RbCuCoCl5 [P1, no. 1] by r²SCAN+U+rVV10 => formation energy -1.21 eV per atom
RbK(O2)3 [C2/m, no. 12] by r²SCAN => formation energy -0.73 eV per atom
BaWF7 [P21/c, no. 14] by r²SCAN+U => formation energy -3.23 eV per atom
Ba3Te2S [P-3m1, no. 164] by r²SCAN+rVV10 => formation energy -2.20 eV per atom
Hg3MnBr8 [R-3m, no. 166] by r²SCAN+U+rVV10 => formation energy -0.70 eV per atom
La2PdPtO6 [C2/m] by r²SCAN => formation energy -2.19 eV per atom
Li2CuO2 [C2/m] by r²SCAN+U => formation energy -1.58 eV per atom [experiment: Li2CuO2 (Immm): formation enthalpy = -780.6 kJ/mol, or -1.618 eV/atom (powder, 298 K, HCl solution calorimetry at room temperature)]
K2PbUS4 [P2/m, no. 10] by r²SCAN+rVV10 => formation energy -1.48 eV per atom